Computed values

Formula; Space group; Case; Functional; Remark; Enthalpy of formation [eV atom⁻¹]; measured
EuAgAs; P6_3/mmc, No. 194; -; SevenNet-0 (machine-learned potential); -; -0.81; -
ScCoBC; Pmm2, No. 25; m/n superlattice, m = 2, n = 2; DFT-PBEsol; -; -0.35; -
Ti2HfTaC2N2; C2/m; 2 + 2 superlattice; DFT-HSE06; doubtful: it includes the strain energy of another functional's geometry; -1.31; -
VMoB3; Amm2, No. 38; m/n superlattice, m = 1, n = 1; RPA@r²SCAN; -; -0.59; -
AgAsS; Pnma, No. 62; -; DFT-PBEsol; -; -0.06; -
MnSe; P63/mmc; -; RPA@PBEsol; "not the ground state; doubtful: it includes the strain energy of another functional's geometry"; -0.55; MnSe (Fm-3m): formation enthalpy = -156 kJ/mol (give or take 0.054, at 298 K, by Knudsen effusion)
Co2NiPdSi4; P1, No. 1; m/n superlattice, m = 2, n = 2; PET-OMat-S (machine-learned potential); -; -0.45; -
PdPt2NiSiGe; P3m1, No. 156; m/n superlattice, m = 1, n = 1; BEEF-vdW; doubtful: it includes the strain energy of another functional's geometry; -0.42; -
SbRh3; Pm-3m; -; RPA@r²SCAN; -; -0.29; -
BaPbTi2S6; P4/mmm, No. 123; m/n superlattice, m = 2, n = 2; DFT-r2SCAN; -; -1.44; -
Co3Ni3Cu2; Pmn2_1, No. 31; m/n superlattice, m = 2, n = 2; DFT-PBEsol; -; 0.08; -
ScTiAu2; Pmm2, No. 25; m/n superlattice, m = 1, n = 1; DFT-PBEsol; -; -0.59; -
BaLaLuO2; Pmmn, No. 59; m/n superlattice, m = 2, n = 2; DFT-PBEsol; -; -2.27; -
MoCoIr2; P4/mmm, No. 123; -; DFT-r2SCAN; -; -0.11; -
CeZrS4; P4/mmm, No. 123; m/n superlattice, m = 1, n = 1; DFT-r2SCAN; -; -1.76; -
SrMgCoGa2; P4/mmm, No. 123; -; SOGGA; -; -0.26; -
Sc4Os3Ru3Co2; R-3m; 1 + 1 superlattice; MACE-MPA-0 (machine-learned potential); -; -0.35; -
ordered GeIn0.5Ga0.5BiSe; P3m1, No. 156; m/n superlattice, m = 2, n = 2; MACE-MPA-0+D3(BJ) (machine-learned potential); -; -0.13; -
Ti2Ta2NbWCo2; P-4m2, No. 115; m/n superlattice, m = 1, n = 1; r²SCAN+rVV10; -; -0.05; -
ordered LaAuAl0.5In0.5Ga2; Pmm2, No. 25; m/n superlattice, m = 2, n = 2; MACE-MPA-0 (machine-learned potential); -; -0.64; -
Hf3Zr3Ge2N; P-31m, No. 162; m/n superlattice, m = 2, n = 2; DFT-PBEsol; -; -0.52; -
BaAgSb; P63/mmc; -; SOGGA; -; -0.77; -
Ga4TeSeS2; P3m1; 3 + 3 superlattice; rev-vdW-DF2; -; -0.54; -
AgInSeS; Pm, No. 6; m/n superlattice, m = 1, n = 1; AM05; doubtful: it includes the strain energy of another functional's geometry; -0.31; -